DFT results

We ran DD-RSH-CAM on Sr$_{3}$WO$_{6}$ in P2$_{1}$/c, #14 and found that its theoretical widest gap in the density of states around E$_{F}$ is 6.061 eV and its theoretical E$_{gap}$ (HOMO-LUMO) is 6.061 eV.
When a Bi-on-W substitution in WO$_{3}$ in P-42$_{1}$m, #113 (25% Bi doping) is calculated with MGGAC (remark: doubtful), the total magnetic moment per cell is 0.037 μB and the maximum site-projected spin moment is 0.004 μB.
We ran DFT (r2SCAN) on TiNbWAl(1 1 0) in P4mm, #99 (film 6.9 angstroms in thickness) and found that its electron work function is 4.67 eV.
We ran hybrid DFT (HSE06) on a (10-10) film of La2PdAl6 (about 10 Å thick (on the ordered crystal's own axes)) and found that its electron work function is 3.09 eV.
When a Li-on-Zn substitution (site 1 of 5) in MgZn$_{5}$SSe$_{5}$ in Cm, #8 (1/15 substitution) is calculated with vdW-DF2 (remark: doubtful: it includes the strain energy of another functional's geometry), the substitution energy is -0.17 eV.
When Ca$_{2}$MgNi$_{2}$(1 0 0) in Immm, #71 (film 12.4 angstroms in thickness) is calculated with OFR2, the electron work function is 3.11 eV.
We ran DFT-PBEsol on neutral antisite Fe on the Sc sublattice in ScTaFe$_{4}$ in F-43m, #216 (calculated in a cell of 24 atoms) and found that its DOS within ~0.4 eV of E$_{F}$ is 1.048 states/eV per atom, its spin polarization near the Fermi level is -18.05 %, its total magnetic moment per cell is 25.4 μB and its maximum site-projected spin moment is 2.427 μB.
When a neutral Sc vacancy in Sc$_{2}$CuAl in P4/mmm, #123 (32-atom cell, chemical potentials of the pure elements) is calculated with DFT-PBEsol (remark: doubtful), the ΔE$_{f}$ is 1.83 eV.
When La$_{3}$Ni$_{4}$Ga$_{2}$ in C2/m, #12 is calculated with DFT (r2SCAN), the volume is 19.5 Å3/atom. In the lab, it shows a volume of 19.89 Å³/atom (diffraction).
We ran r2SCAN+D4 on an O-on-H substitution (site 1 of 3) in FrRb$_{4}$H$_{5}$ in Immm, #71 (1/15 substitution) and found that its substitution energy is -1.31 eV.
When a (010)-cut slab of Sc$_{3}$Sb$_{2}$Te (≈12-Å-thick layer, film plane {110} in the underlying cubic frame, outermost Sb exchanged for As) is calculated with optB88-vdW, the DOS within ~0.2 eV of E$_{F}$ is 0.750 states/eV per atom.
When FeB$_{4}$O$_{7}$ in Cmcm, #63 is calculated with HSE12 (remark: doubtful), the theoretical widest gap in the density of states around E$_{F}$ is 4.930 eV.
We ran PET-OMat-S (machine-learned potential) on RuCo$_{2}$Al in Fm-3m, #225 and found that its Voigt–Reuss–Hill shear modulus is 57.25 GPa, its E$_{VRH}$ is 155.8 GPa, its C11 is 205.2 GPa, its C12 is 177.2 GPa, its C44 is 131.2 GPa and its Poisson's ratio (Voigt–Reuss–Hill average) is 0.361.
When CdHgZn6Te3Se5 in Cm is calculated with DFT-PBEsol (remark: doubtful: the gap is so narrow that the bands may be inverted), the directional harmonic mean hole mass ⟨1/m$_{h}$*⟩⁻¹ is 0.137 m_e.
When Mn$_{2}$Zn$_{5}$(1 0 0) in C2/c, #15 (film 11.7 angstroms in thickness) is calculated with DFT-PBEsol (remark: not the ground state), the theoretical energy band gap is 0.00 eV.
We ran hybrid DFT (HSE06) on Ba$_{4}$Ag$_{2}$N(0 1 0) in P2$_{1}$/m, #11 (film 7.7 angstroms in thickness) (remark: doubtful: the cells may differ in a second way, such as a distortion that only some of them made, so their differences needn't come from the stated change) and found that its electron work function is 2.25 eV.
We ran DFT-PBEsol on a neutral Sn vacancy in Pt$_{4}$Sn in C2/c, #15 (30-atom host supercell, Pt-rich regime) and found that its ΔE$_{f}$ is 1.58 eV.
We ran DFT (r2SCAN) on a neutral Pt vacancy (site 2 of 5) in RuPt$_{14}$Pd in P4/mmm, #123 (calculated in a cell of 32 atoms) and found that its DOS within ~0.4 eV of E$_{F}$ is 1.432 states/eV per atom.
When Ni substituting for Al (6-fold site) in Al2SiO5 in Pnnm (1 in 8) is calculated with DFT (r2SCAN), the substitution energy is 5.85 eV.
We ran HISS on the (100) surface of IrCo7Ni2 in C2/m (12.5 Å film) and found that its DOS within ~0.2 eV of E$_{F}$ is 0.224 states/eV per atom, its spin polarization near the Fermi level is 7.62 % and its maximum site-projected spin moment is 2.270 μB.
When a Cr-on-Mn substitution in MnPtPd$_{2}$ in P4/mmm, #123 (1/8 substitution) is calculated with DFT-PBEsol, the DOS within ~0.4 eV of E$_{F}$ is 1.033 states/eV per atom, the spin polarization near the Fermi level is 29.82 %, the total magnetic moment per cell is 31.55 μB and the maximum site-projected spin moment is 3.812 μB.
When LiNbO3-type ZnGeO3 in R3c is calculated with DFT-PBEsol, the m$_{e}$* is 0.22 m_e.
We ran optPBE-vdW on Y$_{2}$NiGe$_{6}$ in Amm2, #38 and found that its theoretical energy band gap is 0.00 eV.
When Ti$_{3}$RhCo$_{4}$Ir$_{4}$ in P2/m, #10 is calculated with hybrid DFT (HSE06) (remark: doubtful: the cell isn't fully relaxed), the DOS within ~0.4 eV of E$_{F}$ is 0.280 states/eV per atom, the spin polarization near the Fermi level is -44.94 % and the maximum site-projected spin moment is 2.311 μB.
When Ni$_{8}$SnAs$_{2}$ in P-1, #2 is calculated with DFT (r2SCAN), the volume is 12.2 Å3/atom.
We ran DFT-PBEsol on In$_{2}$Se(0001) in P6$_{3}$/mmc, #194 (film 22.5 angstroms in thickness) and found that its DOS within ~0.2 eV of E$_{F}$ is 0.348 states/eV per atom.
When a neutral Ga-on-In antisite in InGaAl3N5 in Imm2 (50-atom cell, from the pure elements) is calculated with DFT (r2SCAN), the ΔE$_{f}$ is -1.29 eV.
When ZrCoSi(0 1 0) in P2$_{1}$/m, #11 (film 3.8 angstroms in thickness) is calculated with hybrid DFT (HSE06) (remark: doubtful: it includes the strain energy of another functional's geometry), the surface energy per unit area is 2.40 J/m2.
We ran DFT (r2SCAN) on Cd$_{6}$Hg$_{2}$PS$_{7}$ in Imm2, #44 (far configuration) (remark: doubtful) and found that its pair interaction energy E$_{int}$ (negative values indicate attraction) is -0.573 eV.
When HfTiPt$_{2}$Se$_{8}$ in C2, #5 is calculated with rVV10 (remark: without LO-TO splitting), the top zone-centre optical mode is 276 1/cm.
We ran DFT-PBEsol on Sc$_{4}$GeC$_{2}$Bi in P-6m2, #187 and found that its DOS within ~0.4 eV of E$_{F}$ is 0.305 states/eV per atom.
We ran DFT (r2SCAN) on Sr$_{2}$CuSO$_{2}$ in Immm, #71 (remark: doubtful: the cell and its end members may not have kept one structure) and found that its energy of mixing ΔE$_{mix}$ (reference states: Sr$_{2}$CuO$_{3}$ and Sr$_{2}$CuS$_{3}$, both in space group Immm) is 241.6 meV per atom.